Within DFT (PBE), ilmenite-type ZnSiO₃ (R3̄) is found to have a computed smallest direct gap of 3.830 eV. Within HSE06@PBE, CuAu-ordered Ga₀.₅Al₀.₅N (P4̄m2) is found to have a computed smallest direct gap of 4.196 eV. GaP (Pa-3) was studied in HSE06@PBE, where its computed smallest direct gap equals 0.871 eV. In experiments on GaP (F-43m), the smallest direct gap is 2.78 eV (298 K, at zone centre). B1 KI was studied in GW (G₀W₀@LDA), where its computed smallest direct gap equals 5.956 eV. In the lab, it shows a band gap of 6.32 eV (from Wannier series limit, n=1 and 2 lines, optical exciton series). Within HSE06@PBE, NbTaLi₂O₆ (R3) (+4.5% biaxial (0001) strain at constant perpendicular cell length) is found to have a computed smallest direct gap of 5.858 eV. Within HSE06@PBE, PbGeO₃ (R32) is found to have a computed smallest direct gap of 2.027 eV. Within PBE0@PBE, AlSb (F-43m) is found to have a computed smallest direct gap of 2.827 eV. When it is measured, the smallest direct gap is 2.2 eV. Within GW (G₀W₀@PBE), Y2O3 (P6/mmm) (started as P-62m) is found to have a computed smallest direct gap of 3.889 eV. Experiment gives Y2O3 (cubic, Ia-3) a band gap of 5.6 eV. Within PBE+D4, Zn₃CdSO₃ (Pm) ((001)-plane biaxial strain: +1.5%) is found to have a computed smallest direct gap of 0.343 eV. Within GLLB-SC, CsNaCl2 (R-3m) (-1.5% biaxial strain in the (0001) plane) is found to have a computed smallest direct gap of 8.946 eV. A freestanding sheet of Bi₃SbS₃Te₃ was studied in HSE06@PBE, where its computed smallest direct gap equals 1.573 eV. Within GW (G₀W₀@PBE), ZnCdSSe (Pmm2) (at 0.5 gigapascals) is found to have a computed smallest direct gap of 1.842 eV. In experiments on Cd0.5Zn0.5S0.5Se0.5 (wurtzite, P63mc), the band gap is 2.45 eV (film, 300 K, optical transmission). GeWO5 (I4mm) (on the lattice of SnWO5) was studied in PW91, where its computed smallest direct gap equals 0.871 eV. Within HSE06@PBE, a freestanding sheet of Ge₂Bi₃SbTe₈ (in-plane ε_xx = ε_yy = +3%) is found to have a computed smallest direct gap of 1.291 eV. Within HSE06@PBE, a freestanding sheet of BiSbSeTe₂ (+1.6% in-plane uniaxial strain perpendicular to the shortest lattice vector) is found to have a computed smallest direct gap of 1.364 eV. β-Ag₃SI was studied in GW (G₀W₀@LDA), where its computed smallest direct gap equals 1.823 eV. When Ag3SI (α, Im-3m) is measured, the optical gap is 1.47 eV (298 K, quenched, photoacoustic spectroscopy). Pb₂CO₃Br₂ (P4/mbm) was studied in HSE06@PBE, where its computed smallest direct gap equals 3.739 eV. Within r²SCANh, PbSnCe₂O₆ (R3) is found to have a computed smallest direct gap of 2.240 eV. Within DFT (PBE), cadmoselite (CdSe) is found to have a computed smallest direct gap of 0.516 eV. As measured, it has a band gap of 1.7 eV (bulk). ordered Ge₀.₅Si₀.₅O₂ (Cmmm) (+3.38% shear, axes [001] and [100]) was studied in DFT (PBEsol), where its computed smallest direct gap equals 3.040 eV. SnSi3C4 (P-43m) (+0.8% uniaxial strain along [111]) was studied in GW (G₀W₀@PBE), where its computed smallest direct gap equals 2.455 eV. rock-salt SrSe (Fm3̄m) was studied in PBE+SOC, where its computed smallest direct gap equals 2.623 eV. In the lab, SrSe (Fm-3m) shows a smallest direct gap of 4.47 eV (single crystal, optical spectra). Within DFT (PBEsol), B1 MgTe is found to have a computed smallest direct gap of 2.248 eV. Experiment gives MgTe (F-43m) a band gap of 3.5 eV (quoted in the Experimental column of Table 1). Within HSE06@PBE, SiO₂ (Pna2₁) is found to have a computed smallest direct gap of 7.527 eV. In experiments on SiO2 (P42/mnm), the optical gap is 8.75 eV (single crystal, 290 K, optical absorption threshold). Within HSE06@PBE, 4H-SiC (P6₃mc) ((0001)-plane biaxial strain: -1.2%) is found to have a computed smallest direct gap of 4.373 eV. Measurements on unstrained SiC (3C, F-43m) find a smallest direct gap of 6.0 eV (298 K). HfBa₂O₄ (I4/mmm) was studied in GLLB-SC, where its computed smallest direct gap equals 6.445 eV. Within DFT (PBE), ordered ZnS₀.₇₅Se₀.₂₅ (P3m1) is found to have a computed smallest direct gap of 1.485 eV. In₂SiF₆ (Fm3̄m) was studied in r2SCAN meta-GGA, where its computed smallest direct gap equals 4.085 eV. wurtzite ZnS (P6₃mc) (-2.4% biaxial (0001) strain at constant perpendicular cell length) was studied in HSE06@PBE, where its computed smallest direct gap equals 3.618 eV. In the lab, unstrained ZnS (2H, P63mc) shows a band gap of 3.91 eV (2 K, gap at Gamma). BiLi₃ (P6₃/mmc) was studied in PBE0, where its computed smallest direct gap equals 2.085 eV. SnSi₁₁ (R3) was studied in HSE06 hybrid DFT, where its computed smallest direct gap equals 1.527 eV. ordered Sn₀.₁₂₅Si₀.₈₇₅ (P4̄3m) (+1% [110] uniaxial strain) was studied in GW (G₀W₀@PBE), where its computed smallest direct gap equals 0.599 eV.